Crystal  Space group  Case  Method  Remark  Result  experiment
MgInAlO4  R3m  -  DD-PBE0  -  calculated band gap 5.3 eV  -
TaAlBa<sub>2</sub>O<sub>6</sub>  Fm-3m  -  HSE06  -  calculated band gap 5.1 eV  -
FeSbS  Pmn2<sub>1</sub>  -  TASK  -  magnetic moment 0.3 μB per atom  -
InGa3As2N2  Pm  -  HSE06  -  density of states within about 0.4 eV of the Fermi level 0.045 states/eV per atom; energy of mixing from InGa3As4 and InGa3N4 in the Pm structure 244.5 meV/atom  -
ZnLiCsF<sub>6</sub>  P312  +1.5% [11-20]/[1-100] shear strain  MGGAC  -  density of states within about 0.2 eV of the Fermi level 1.125 states/eV per atom  -
PbSnBaO<sub>3</sub>  Cc  -  MACE-MPA-0 (machine-learned potential)  -  transverse speed of sound in a polycrystal 1.571 km/s; elastic Debye temperature 184.0 K  -
CoNiCuAl3  P3m1  -0.8% biaxial strain in the (11-20) plane  HSE06  -  calculated band gap 0.0 eV  -
ordered AgIn<sub>0.5</sub>Ga<sub>0.5</sub>F<sub>3</sub>  C2/m  -  r²SCAN  doubtful: two programs disagree under PBEsol  calculated smallest direct gap 0.856 eV  -
SnPbCl2I2  P-1  -  rVV10  doubtful: it relaxed to a cell whose proportions differ from the given one's by over 8%  bulk modulus 20 GPa  -
Zn<sub>2</sub>CdBeSe<sub>4</sub>  R3m  -  r²SCAN  -  lowest optical phonon at the zone centre (negative if imaginary) 33.54 cm⁻¹; mean electronic relative permittivity 6.257; long-wavelength refractive index (mean over directions) 2.502  -
AuRb<sub>2</sub>Cl  Fm-3m  using the Cs<sub>2</sub>AuCl cell parameters  EV93  -  calculated smallest direct gap 3.629 eV  -
Al<sub>4</sub>Ag<sub>5</sub>Zn<sub>3</sub>  Cm  -  PBEsol  -  mean distance from Ag to its 12 nearest neighbours 2.810 Å; mean distance from Zn to its 12 nearest neighbours 2.799 Å  -
ordered ZnS<sub>0.25</sub>Se<sub>0.5</sub>Te<sub>0.25</sub>  Cmmm  -  HSE06  -  density of states within about 0.2 eV of the Fermi level 0.120 states/eV per atom  -
V<sub>3</sub>NbTi<sub>4</sub>Si<sub>4</sub>  I-42m  -  PBEsol  -  density of states within about 0.4 eV of the Fermi level 0.610 states/eV per atom; elastic constant C11 348.4 GPa; elastic constant C12 45.97 GPa; elastic constant C13 86.46 GPa; elastic constant C33 365.6 GPa; elastic constant C44 91.00 GPa  -
NiAu2In4  R-3m  -  r²SCAN  -  volume 21 Å³ per atom  -
HgPdTi<sub>4</sub>  P4/mmm  -  SevenNet-l3i5 (machine-learned potential)  -  volume 17 Å³ per atom  -
CaTi2Au3  P4/mmm  -  LDA  -  magnetic moment 0.1 μB per atom  -
α-ThSi2-type LaGe<sub>2</sub>  -  ε = +1.5% along [001], all other strain components zero  LDA+SOC  doubtful  density of states within about 0.2 eV of the Fermi level 0.387 states/eV per atom  -
ZrS<sub>2</sub>  R-3m  -  mTASK  -  calculated band gap 1.8 eV  ZrS2 (P-3m1): band gap 1.82 eV
InGa2N2As  P3m1  +2.4% biaxial strain in the (10-10) plane  r²SCAN  -  lattice constant c 9.060 Å; density 5.912 g/cm³; mean distance to the nearest neighbour 2.059 Å; shortest distance from N to its first shell of neighbours 1.950 Å; longest distance from N to its first shell of neighbours 2.200 Å; strain normal to the (10-10) plane -1.857 %  -
Al<sub>2</sub>In<sub>4</sub>PSb<sub>5</sub>  P3m1  (0001) biaxial strain, ε = +1.5%  r²SCAN  -  lattice constant a 4.518 Å; lattice constant c 21.95 Å; density 4.934 g/cm³; mean distance to the nearest neighbour 2.719 Å; shortest distance from In to its first shell of neighbours 2.576 Å; longest distance from In to its first shell of neighbours 2.847 Å  -
WNb<sub>2</sub>HfO<sub>10</sub>  P4mm  -  r²SCAN0  -  calculated smallest direct gap 4.294 eV  -
Al<sub>2</sub>NiFe  P4/mmm  -  r²SCAN  -  formation energy -0.4 eV per atom  AlFe0.5Ni0.5 (alloy, Pm-3m): formation enthalpy -89 kJ/mol, or -0.4612 eV/atom (high-temperature direct synthesis calorimetry)
Ta3NbCo4Ge4  P-43m  -  HSE12  -  volume 15 Å³ per atom  -
Al<sub>6</sub>Zr<sub>2</sub>Sc  P6/mmm  -  LAK  -  calculated band gap 0.0 eV  -
RuPt2Al4  R-3m  +2% uniaxial strain along [0001]  r²SCAN  -  volume 15 Å³ per atom  -
AgTi<sub>2</sub>H<sub>2</sub>  I4/mmm  -  r²SCAN+rVV10  -  formation energy -0.3 eV per atom  -
SnAl<sub>4</sub>Sb  P4/mmm  -  HSE06  without LO-TO splitting  highest zone-center phonon 273 cm⁻¹  -
Ru<sub>6</sub>GeSi<sub>2</sub>  P-62m  -  WC  -  volume 14 Å³ per atom  -
chalcopyrite In<sub>0.5</sub>Ga<sub>0.5</sub>P  -  -  HSE06  doubtful: it includes the strain energy of another functional's geometry  formation energy -0.4 eV per atom  -
Mg2CdZn3S6  P3m1  -  PBEsol  -  electron effective mass 0.19 electron masses  -
ordered Ga<sub>0.2</sub>Al<sub>0.8</sub>Sb  I-4m2  -  r²SCAN  -  density 4.449 g/cm³; mean distance to the nearest neighbour 2.670 Å; lattice constant a 4.366 Å; lattice constant c 30.79 Å; mean distance from the Sb site to its 4 nearest neighbours 2.671 Å  -